Task: estimate the r²SCAN+D3(BJ)-ATM result for triclinic C₇H₆ClN₃O₄S₂ (P1) (+1.5% equibiaxial strain in (001)).
Answer: average volume per atom 11.5 Å³ per atom
In the lab, unstrained C7H6ClN3O4S2 (P1) shows a volume of 11.34 Å³/atom (130 K, diffraction).

Q: What does r2SCAN give for trigonal NiRu₈MoTa₂ (P3m1)?
A: The average volume per atom is 14.6 Å³ per atom.

Task: estimate the rVV10 result for monoclinic C₁₂H₄Cl₄S₄ (P2₁/c).
Answer: average volume per atom 14.5 Å³ per atom
Experiment gives C12H4Cl4S4 (P21/c) a volume of 14.94 Å³/atom (123 K, diffraction).

Q: What does rev-vdW-DF2 give for trigonal ZrPt₃TeSe₇ (P3m1) (at 1.5 gigapascals)?
A: The average volume per atom is 21.8 Å³ per atom.

Q: What does r²SCAN+rVV10 give for monoclinic PdSe₂ (P2₁/c) (-3% equibiaxial strain in (010))?
A: The average volume per atom is 20.9 Å³ per atom.
Experiment gives unstrained PdSe2 (Pbca) a volume of 21.20 Å³/atom (diffraction).

Q: What does PBEsol give for Ga2BAs2Sb (P3m1)?
A: The average volume per atom is 21.3 Å³ per atom.

Q: What does r²SCAN+D3(BJ) give for monoclinic C₁₃H₆Cl₂N₃O₂ (P2₁/c) (-4.5% equibiaxial strain in (001))?
A: The average volume per atom is 11.1 Å³ per atom.
In experiments on unstrained C13H6Cl2N3O2 (P21/c), the volume is 12.42 Å³/atom (293 K, diffraction).

Q: What does LDA give for orthorhombic CoPt₂W (Cmcm) (at 6 gigapascals)?
A: The average volume per atom is 13.3 Å³ per atom.

Q: What does PBEsol give for SrCd2As2 (P-3m1)?
A: The average volume per atom is 25.1 Å³ per atom.

Task: estimate the PBEsol result for NbW (Amm2) (+1.6% uniaxial strain along [001]).
Answer: average volume per atom 16.5 Å³ per atom

Task: estimate the r2SCAN result for trigonal AlCuF₆ (P3).
Answer: average volume per atom 10.8 Å³ per atom

Task: estimate the HSE06 result for Ruddlesden-Popper Sr2SnO4 (I4/mmm) (-1% uniaxial strain along [110]).
Answer: average volume per atom 14.8 Å³ per atom

Q: What does r²SCAN+D3(BJ) give for monoclinic Hf₂S₃Te (C2/m) (+2% [010] uniaxial strain)?
A: The average volume per atom is 24.7 Å³ per atom.

Q: What does r²SCAN-L give for cubic AlBaO₃ (Pm3̄m)?
A: The average volume per atom is 12.0 Å³ per atom.

Q: What does PBEsol give for tetragonal InAu₄Ba₂Si₃ (P4̄m2)?
A: The average volume per atom is 21.8 Å³ per atom.

Task: estimate the PBEsol result for orthorhombic TiZr₂Ge₆ (C222).
Answer: average volume per atom 17.0 Å³ per atom